Calculated properties

- silver cadmium gallium telluride (AgCdGaTe₃) [Cm, no. 8], temperature: 300, doping: 20: r²SCAN with spin-orbit coupling conductivity mass with 10²⁰ electrons per cm³ at 300 K 0.26 mₑ, peak power factor with electrons at 300 K for 10 fs 3.7 μW/(cm K²), peak power factor with electrons at 300 K for 10 fs along the best axis 9.7 μW/(cm K²), conductivity mass with 10²⁰ holes per cm³ at 300 K 0.44 mₑ, peak power factor with holes at 300 K for 10 fs 7.0 μW/(cm K²), peak power factor with holes at 300 K for 10 fs along the best axis 16.6 μW/(cm K²)
- B2 KF: r²SCAN+rVV10 net moment 0.00 μB/atom
- thallium lutetium telluride (TlLuTe₂) [R3̄m, no. 166]: r²SCAN+rVV10 net moment 0.00 μB/atom
- samarium tantalum oxide (SmTaO₄) [P2₁/c, no. 14]: hybrid DFT (HSE06) (remark: 4f levels left out) computed least direct gap 5.44 eV; vs lab value: SmTaO4 (C2/c): optical gap 3.68 eV (diffuse reflectance)
- W4Tc [I4/m]: DFT-PBE density 17.49 g/cm³, energy above competing phases 37 meV/atom, cohesive energy 8.06 eV/atom, states at Fermi level 0.72 per eV per atom
- strontium lead chloride (SrPb₂Cl₆) [P6̄2m, no. 189]: vdW-DF-cx density 5.33 g/cm³
- Al₃AsSe₃ [Cm, no. 8]: r²SCAN+rVV10 with independent particles and HSE06's gap, where absorption reaches 1 per μm (remark: 1.10 eV above the gap) photon energy at which absorption reaches 1 per μm 3.08 eV
- beryllium chromium oxide (BeCr₂O₄) [Pnma, no. 62]: r²SCAN+U net moment 0.00 μB/atom
- ThAl intermetallic [Cmcm, no. 63]: r²SCAN+rVV10 energy of formation -0.34 eV/atom
- YPaPoO₆ [C2/m, no. 12]: hybrid DFT (HSE06) computed least direct gap 4.18 eV
- bismuth palladium niobium oxide (BiPdNbO₅) [Pm, no. 6]: perturbation theory for the dielectric response (r²SCAN) electronic permittivity behind the polarons 6.87
- potassium lithium zinc sulfide (KLiZnS₂) [P3m1, no. 156]: evGW0 from r²SCAN least direct gap by evGW0 3.94 eV
- LuSbTe [P4/nmm, no. 129]: r²SCAN+rVV10 share of sunlight that a flat surface absorbs 51 %, plasmonic quality −ε1/ε2 at 633 nm 0.00, reflectance at 633 nm 41 %, transmittance of daylight through a film 10 nm thick 52 %, contrast of the reflectance between polarisations at 633 nm 8 points
- hafnium sulfide (Hf₂S) [P6₃/mmc, no. 194]: r²SCAN+rVV10 energy of formation -1.20 eV/atom
- BaSrZn intermetallic [I4mm, no. 107], wavelength: 633, thickness: 10: DFT-PBE chroma C* 7, share of sunlight that a flat surface absorbs 38 %, transmittance of daylight through a film 10 nm thick 48 %, width of the hyperbolic range of photon energy 0.00 eV, contrast of the reflectance between polarisations at 633 nm 8 points
- manganese beryllium boride (Mn₄BeB₄) [Immm, no. 71]: PBEsol, quasi-harmonic to first order mean linear thermal expansion at 300 K by PBEsol 5.9 10⁻⁶/K, mean linear thermal expansion from 300 to 1000 K by PBEsol 7.5 10⁻⁶/K, mean Grüneisen parameter at 300 K by PBEsol 1.24, thermal pressure coefficient at 300 K by PBEsol 4.48 MPa/K
- SmAsO4 [I41/a]: r²SCAN, of the electrons alone, at long wavelengths refractive index 1.927, birefringence 0.032
- barium thorium oxide (BaThO₃) [Imma, no. 74]: DFT (r2SCAN) volume 18.3 Å³/atom; vs lab value: BaThO3 (Pm-3m): volume 17.98 Å³/atom (diffraction)
- CaAl₄ intermetallic [I4/mmm, no. 139]: r²SCAN, for the best-conducting or the mean polarisation (remark: above a zero of ε1 at 1.46 eV that is too damped to count) energy of the lowest plasmon for the best-conducting or the mean polarisation 13.49 eV
- CuBTe2 [I-42d]: r²SCAN+rVV10 energy of formation 0.10 eV/atom
- copper titanium telluride (Cu₃TiTe₄) [P4̄3m, no. 215]: r²SCAN+rVV10 density 6.18 g/cm³, energy above competing phases 10 meV/atom, cohesive energy 3.79 eV/atom, states at Fermi level 0.86 per eV per atom
- Ca3C3Cl2 [Cmcm]: DFT (r2SCAN) net moment 0.00 μB/atom
- LiLaAl₂ intermetallic [Fm3̄m, no. 225]: DFT (r2SCAN) energy of formation -0.20 eV/atom
- 1T-ZrTe2 [P-3m1]: r²SCAN+rVV10 width of the hyperbolic range of photon energy 0.01 eV, chroma C* 20, lightness L* 66, redness a* 12, yellowness b* 16, least plasma energy over polarisations 1.09 eV